{"formula": "ZnScSe2", "sg": "P4/mmm", "case": "lattice fixed to that of MgScSe2", "xc": "MS1", "density of states N(E) averaged over approximately E_F ± 0.2 eV [states/eV per atom]": 0.410, "⟨v_F⟩ [10⁵ m/s]": 6.471}
{"formula": "NiSi2", "sg": "Fm-3m", "case": "+2% uniaxial strain along [110]", "xc": "DFT (PBEsol)", "density of states N(E) averaged over approximately E_F ± 0.2 eV [states/eV per atom]": 0.297, "⟨v_F⟩ [10⁵ m/s]": 6.529, "intraband plasma frequency ω_p (isotropic average) [eV]": 5.559, "orientation-averaged ρλ product [10⁻¹⁶ Ω m²]": 12.77, "elastic strain energy [meV/atom]": 1.957, "stress along the uniaxial loading direction (positive for tension) [GPa]": 2.687, "experimental value": "unstrained NiSi2 (Fm-3m): plasma energy 4.6 eV"}
{"formula": "RuAl3", "sg": "Cmcm", "xc": "r2SCAN meta-GGA", "density of states N(E) averaged over approximately E_F ± 0.2 eV [states/eV per atom]": 0.337}
{"formula": "HfNi3", "sg": "Pm-3m", "xc": "DFT-LDA", "density of states N(E) averaged over approximately E_F ± 0.2 eV [states/eV per atom]": 0.647, "⟨v_F⟩ [10⁵ m/s]": 1.317}
{"formula": "PbGeTe4", "sg": "I422", "case": "ε_biax = +0.5% in the (001) plane", "xc": "r²SCAN+SOC", "density of states N(E) averaged over approximately E_F ± 0.2 eV [states/eV per atom]": 0.134, "elastic strain energy [meV/atom]": 0.393, "mean biaxial stress (tension positive) [GPa]": 0.417}
{"formula": "La2CaAl", "sg": "P4mm", "xc": "r2SCAN meta-GGA", "remark": "doubtful", "density of states N(E) averaged over approximately E_F ± 0.2 eV [states/eV per atom]": 0.920}
{"formula": "TaTiNb4Si4", "sg": "P4/m", "case": "ε_biax = +1% in the (001) plane", "xc": "SOGGA", "density of states N(E) averaged over approximately E_F ± 0.2 eV [states/eV per atom]": 0.568, "elastic strain energy [meV/atom]": 3.317, "mean biaxial stress (tension positive) [GPa]": 3.742}
{"formula": "Mn2CoSn", "sg": "F-43m", "case": "ε_biax = -2% in the (111) plane", "xc": "MS-PBEl", "density of states N(E) averaged over approximately E_F ± 0.2 eV [states/eV per atom]": 0.734, "⟨v_F⟩ [10⁵ m/s]": 3.151, "elastic strain energy [meV/atom]": 9.852, "mean biaxial stress (tension positive) [GPa]": -4.918}
{"formula": "L12 Pt3In", "case": "uniaxial strain ε = +1.5% along [111]", "xc": "SCAN+rVV10", "density of states N(E) averaged over approximately E_F ± 0.2 eV [states/eV per atom]": 0.658, "⟨v_F⟩ [10⁵ m/s]": 4.164, "elastic strain energy [meV/atom]": 2.503, "stress along the uniaxial loading direction (positive for tension) [GPa]": 3.583}
{"formula": "HfTe", "sg": "P-6m2", "xc": "optB88-vdW", "density of states N(E) averaged over approximately E_F ± 0.2 eV [states/eV per atom]": 0.135}
{"formula": "BaNbNiAs2", "sg": "I-4m2", "xc": "WC", "density of states N(E) averaged over approximately E_F ± 0.2 eV [states/eV per atom]": 0.805}
{"formula": "Ta3Li2", "sg": "I4/mmm", "xc": "optB86b-vdW", "density of states N(E) averaged over approximately E_F ± 0.2 eV [states/eV per atom]": 0.745}
{"formula": "MgPt2Ni", "sg": "Cmmm", "xc": "DFT (PBEsol)", "density of states N(E) averaged over approximately E_F ± 0.2 eV [states/eV per atom]": 0.992, "⟨v_F⟩ [10⁵ m/s]": 3.572, "modulus of rigidity (Hill average) [GPa]": 81.39, "E_VRH [GPa]": 213.5, "largest atomic spin magnetic moment [μB]": 0.041, "polycrystalline Poisson's ratio ν (Hill average)": 0.312}
{"formula": "TaNb3Au2", "sg": "Amm2", "case": "lattice fixed to that of TaMo3Au2", "xc": "HSE06 hybrid DFT", "density of states N(E) averaged over approximately E_F ± 0.2 eV [states/eV per atom]": 0.400}
{"formula": "Y2Pd4SnSi3", "sg": "Amm2", "case": "lattice fixed to that of Y2Mn4SnSi3", "xc": "HSE06 hybrid DFT", "density of states N(E) averaged over approximately E_F ± 0.2 eV [states/eV per atom]": 0.507}
{"formula": "MgLaPtGe2", "sg": "I-4m2", "xc": "HSE06 hybrid DFT", "density of states N(E) averaged over approximately E_F ± 0.2 eV [states/eV per atom]": 0.194}
{"formula": "Cd2Ag3", "sg": "Immm", "xc": "DFT-LDA", "density of states N(E) averaged over approximately E_F ± 0.2 eV [states/eV per atom]": 0.257}
{"formula": "Ga2Al2N3P", "sg": "P3m1", "case": "ε_biax = +1.6% in the (0001) plane", "xc": "vdW-DF2", "density of states N(E) averaged over approximately E_F ± 0.2 eV [states/eV per atom]": 0.050, "elastic strain energy [meV/atom]": 5.791, "mean biaxial stress (tension positive) [GPa]": 4.158}
{"formula": "B19 TiPd", "sg": "Pmma", "case": "ε_biax = +2.4% in the (100) plane", "xc": "DFT-LDA", "density of states N(E) averaged over approximately E_F ± 0.2 eV [states/eV per atom]": 1.204, "⟨v_F⟩ [10⁵ m/s]": 2.781, "elastic strain energy [meV/atom]": 12.66, "mean biaxial stress (tension positive) [GPa]": 5.649}
{"formula": "ScZr3N", "sg": "Pm-3m", "xc": "SOGGA11", "density of states N(E) averaged over approximately E_F ± 0.2 eV [states/eV per atom]": 0.976}
{"formula": "Mg3Sc4Ru", "sg": "P4/mmm", "xc": "SOGGA11", "density of states N(E) averaged over approximately E_F ± 0.2 eV [states/eV per atom]": 0.796}
{"formula": "In3P2", "sg": "R-3m", "xc": "r²SCAN+D3(BJ)", "density of states N(E) averaged over approximately E_F ± 0.2 eV [states/eV per atom]": 0.213}
{"formula": "IrPdIn", "sg": "C2/m", "xc": "r2SCAN meta-GGA", "density of states N(E) averaged over approximately E_F ± 0.2 eV [states/eV per atom]": 0.702, "intraband plasma frequency ω_p (isotropic average) [eV]": 3.287, "orientation-averaged ρλ product [10⁻¹⁶ Ω m²]": 15.03}
{"formula": "LuPt2Si2", "sg": "I4/mmm", "xc": "OFR2", "density of states N(E) averaged over approximately E_F ± 0.2 eV [states/eV per atom]": 0.565}
{"formula": "VCo2Zn", "sg": "P4/mmm", "case": "shear strain of +4.5% between the [110] and [001] directions", "xc": "DFT-LDA", "density of states N(E) averaged over approximately E_F ± 0.2 eV [states/eV per atom]": 1.222, "⟨v_F⟩ [10⁵ m/s]": 1.620, "elastic strain energy [meV/atom]": 6.225, "σ_shear [GPa]": 4.128}
{"formula": "CaLaSe2", "sg": "P4/mmm", "xc": "DFT (PBEsol)", "density of states N(E) averaged over approximately E_F ± 0.2 eV [states/eV per atom]": 0.337, "⟨v_F⟩ [10⁵ m/s]": 6.928, "modulus of rigidity (Hill average) [GPa]": 35.76, "E_VRH [GPa]": 90.66, "C11 [GPa]": 110.6, "C12 [GPa]": 69.28}
{"formula": "Ti4C2SnP", "sg": "P-6m2", "xc": "r²SCAN-L", "density of states N(E) averaged over approximately E_F ± 0.2 eV [states/eV per atom]": 0.353}
{"formula": "CaYSe2", "sg": "P4/mmm", "xc": "rSCAN", "density of states N(E) averaged over approximately E_F ± 0.2 eV [states/eV per atom]": 0.297, "⟨v_F⟩ [10⁵ m/s]": 7.909}
{"formula": "TiHfV2N4", "sg": "P3m1", "xc": "HSE06 hybrid DFT", "density of states N(E) averaged over approximately E_F ± 0.2 eV [states/eV per atom]": 0.325}
{"formula": "Zr2S", "sg": "P-3m1", "xc": "r2SCAN meta-GGA", "density of states N(E) averaged over approximately E_F ± 0.2 eV [states/eV per atom]": 0.351, "⟨v_F⟩ [10⁵ m/s]": 3.858, "intraband plasma frequency ω_p (isotropic average) [eV]": 3.049, "ω_p (basal plane) [eV]": 2.571, "Drude ħω_p (c-axis component) [eV]": 3.831, "orientation-averaged ρλ product [10⁻¹⁶ Ω m²]": 27.61}
{"formula": "Ta7Pt", "sg": "I4/mmm", "case": "uniaxial strain ε = -1% along [100]", "xc": "DFT (PBEsol)", "density of states N(E) averaged over approximately E_F ± 0.2 eV [states/eV per atom]": 0.677, "elastic strain energy [meV/atom]": 1.322, "stress along the uniaxial loading direction (positive for tension) [GPa]": -2.353}
{"formula": "Mg2Hf2AsP3", "sg": "Pm", "case": "under an applied pressure of 6 GPa", "xc": "DFT (PBEsol)", "density of states N(E) averaged over approximately E_F ± 0.2 eV [states/eV per atom]": 0.184}